Simulation summary

Ca3AlN3 (Pnma) by r2SCAN -> cell volume per atom 14 Å³ per atom
YScAl₂O₆ (Pmn2₁, #31) by r2SCAN -> cell volume per atom 10 Å³ per atom
beta-boric oxide by r2SCAN -> cell volume per atom 7 Å³ per atom [measured: B2O3 (P3121): volume = 9.05 Å³/atom (diffraction)]
CaSm₄Pd₂Sb (I4/mcm, #140) by r2SCAN -> cell volume per atom 27 Å³ per atom
NpPo₂ (P4/nmm, #129) by r2SCAN -> cell volume per atom 34 Å³ per atom
CuPS₃ (P4₂/mnm, #136) by r2SCAN -> cell volume per atom 26 Å³ per atom
Mg8B5N10I (Imma) by r2SCAN -> cell volume per atom 15 Å³ per atom [measured: volume = 14.76 Å³/atom (diffraction)]
PtIrCl₈ (C2/m, #12) by r²SCAN+rVV10 -> cell volume per atom 24 Å³ per atom
AcIr₃B₂ (Cmcm, #63) by r2SCAN -> cell volume per atom 16 Å³ per atom
La₂Ni₂I (P-6m2, #187) by r2SCAN -> cell volume per atom 26 Å³ per atom
ZrNF (P21/c) by r2SCAN -> cell volume per atom 13 Å³ per atom
fcc rhodium monohydride by r2SCAN -> cell volume per atom 8 Å³ per atom
cesium strontium iodide (Pm-3m, #221) by r²SCAN+rVV10 -> cell volume per atom 51 Å³ per atom
Lu₂MgNiCd (Amm2, #38) by r2SCAN -> cell volume per atom 22 Å³ per atom
Lu₃PtTeI₂ (R3m, #160) by optB86b-vdW -> cell volume per atom 29 Å³ per atom
yttrium oxide sulfide (Immm, #71) by r2SCAN -> cell volume per atom 19 Å³ per atom
copper(I) tetrathiophosphate (Pmn2₁, #31) by r²SCAN+rVV10 -> cell volume per atom 17 Å³ per atom [measured: volume = 17.52 Å³/atom (diffraction)]
Tl2HfS3 (P21/m) by r²SCAN+rVV10 -> cell volume per atom 25 Å³ per atom
SnMo₆S₈ (P2/m, #10) by r2SCAN -> cell volume per atom 18 Å³ per atom [measured: SnMo6S8 (R-3): volume = 18.43 Å³/atom (diffraction)]
K₄Ca(CN₂)₃ (R-3m, #166) by HSE06 -> cell volume per atom 17 Å³ per atom
La₂RuRhGe₂ (P-4m2, #115) by r2SCAN -> cell volume per atom 22 Å³ per atom
strontium magnesium tetrafluoride (Cmc2₁, #36) by r2SCAN -> cell volume per atom 13 Å³ per atom [measured: SrMgF4 (P21): volume = 13.31 Å³/atom (298 K, diffraction)]
Hf₂Ti₂MoSn₃ (C2/m, #12) by r2SCAN -> cell volume per atom 20 Å³ per atom
gold monoselenide (C2/m, #12) by r²SCAN+D4 -> cell volume per atom 24 Å³ per atom [measured: volume = 23.02 Å³/atom (diffraction)]
LiTl₃Cl₆ (P2₁/c, #14) by r²SCAN+rVV10 -> cell volume per atom 26 Å³ per atom
2H delafossite copper indium oxide by r²SCAN+rVV10 -> cell volume per atom 14 Å³ per atom [measured: CuInO2 (R-3m): volume = 13.60 Å³/atom (diffraction)]
CsAlSe2 (C2/c) by r2SCAN -> cell volume per atom 35 Å³ per atom
CrUO₅(SeO₄) (P-1, #2) by r²SCAN+rVV10 -> cell volume per atom 15 Å³ per atom
PrRh6Ge4 (P-6m2) by r2SCAN -> cell volume per atom 16 Å³ per atom
scandium oxysulphide (P6₃/mmc, #194) by r2SCAN -> cell volume per atom 14 Å³ per atom [measured: volume = 13.43 Å³/atom (diffraction)]
NaSr8N4I5 (P-3m1) by r2SCAN -> cell volume per atom 28 Å³ per atom
Hf₂Te (C2/m, #12) by r2SCAN -> cell volume per atom 24 Å³ per atom